Calculated properties

| formula | space group | system | method | remark | average volume per atom [Å³/atom] | experiment |
|---|---|---|---|---|---|---|
| Co5Re3 | Pmm2, orthorhombic | +2.4% biaxial strain in the (010) plane | PET-OMat-S (machine-learned potential) | - | 12.9 | - |
| SnSi6Ge7 | R3m | +1% uniaxial strain along [0001] | GFN1-xTB (tight binding) | - | 23.9 | - |
| rocksalt lutetium nitride | - | - | PET-MAD-S 1.6 (machine-learned potential) | - | 13.1 | volume = 13.53 Å³/atom (diffraction) |
| ZnNaHCl2 | Pmmm, orthorhombic | at 5 GPa | PET-OMat-S (machine-learned potential) | - | 16.0 | - |
| Cd3SiTe | Pmmm, orthorhombic | - | MACE-MPA-0 (machine-learned potential) | doubtful: it relaxed to a cell whose proportions differ from the given one's by over 8% | 26.2 | - |
| MoWO6 | Cmm2, orthorhombic | at 9 GPa | PET-OMAD-S (machine-learned potential) | - | 13.2 | - |
| Ge2C3 | R3m | at 6 GPa | LDA | - | 10.2 | - |
| ZrTi3Se8 | P-4m2 | - | SevenNet-l3i5 (machine-learned potential) | - | 23.8 | - |
| RbNbNCl | P-6m2 | - | MACE-MPA-0 (machine-learned potential) | - | 18.0 | - |
| AlGaSb2 | P-4m2, tetragonal | - | SevenNet-0+D3(BJ) (machine-learned potential) | - | 29.0 | - |
| MnSc2GeTe5 | P3m1, trigonal | - | rev-vdW-DF2 | - | 27.7 | - |
| SnHfO4 | Cmmm, orthorhombic | +3% uniaxial strain along [100] | PET-MAD-S 1.6 (machine-learned potential) | - | 12.6 | - |
| GeSi2 | I-4m2, tetragonal | - | PET-OMAD-S (machine-learned potential) | - | 20.8 | - |
| cobalt(II) selenide | P63/mmc, hexagonal | at 2 GPa | r2SCAN | - | 14.2 | CoSe (P63/mmc) at ambient pressure: volume = 15.12 Å³/atom (diffraction) |
| zinc-blende CdS | F-43m | +2% uniaxial strain along [001] | r2SCAN | - | 25.4 | unstrained CdS (F-43m): volume = 24.81 Å³/atom (diffraction) |
| NiWSi4 | C2/m, monoclinic | - | PBE | - | 14.4 | - |
| AlGaN2 | P3m1, trigonal | - | LDA | - | 10.6 | - |
| TiZrN2 | R-3m, rhombohedral | -2.4% biaxial strain in the (0001) plane | PBE | - | 10.6 | - |
| Al3As2Sb | Pm, monoclinic | - | r2SCAN | - | 24.9 | - |
| MoWS4 | P-6m2, hexagonal | +2% biaxial strain in the (0001) plane | PBE+D3(BJ) | - | 17.9 | - |
| AlInN2 | Cm, monoclinic | - | PBE | - | 13.2 | - |
| zinc germanium nitride | P3m1, trigonal | - | PBE | - | 12.0 | ZnGeN2 (Pna21): volume = 11.40 Å³/atom (diffraction) |
| ZnCdSe2 | R3m, rhombohedral | - | SevenNet-l3i5 (machine-learned potential) | - | 26.7 | - |
| corundum-type indium oxide | - | -1% biaxial strain in the (11-20) plane | PBEsol | - | 12.7 | unstrained In2O3 (R-3c): volume = 12.61 Å³/atom (diffraction) |
| B20 nickel monosilicide | - | - | PBE | - | 11.5 | NiSi (Pnma): volume = 12.10 Å³/atom (diffraction) |
| HfSnO2S | P4/mmm, tetragonal | at 2 GPa | PET-OMat-S (machine-learned potential) | - | 17.1 | - |
| Al3Ga4InSb8 | R3m, rhombohedral | - | PBEsol | - | 29.6 | - |
| Zn3Mg5S8 | R3m, rhombohedral | - | PBEsol | - | 16.8 | - |
| CaB2SnO6 | R-3 | at 6 GPa | optB88-vdW | - | 10.8 | CaB2SnO6 (R-3) at ambient pressure: volume = 10.96 Å³/atom (diffraction) |
| gamma′-tetracobalt nitride | - | - | PBEsol | - | 9.9 | - |
| Zn3HgBe2S6 | P3m1, trigonal | - | PBEsol | - | 18.5 | - |
| B2 nickel monoaluminide | - | - | AM05 | - | 11.8 | volume = 11.96 Å³/atom (diffraction) |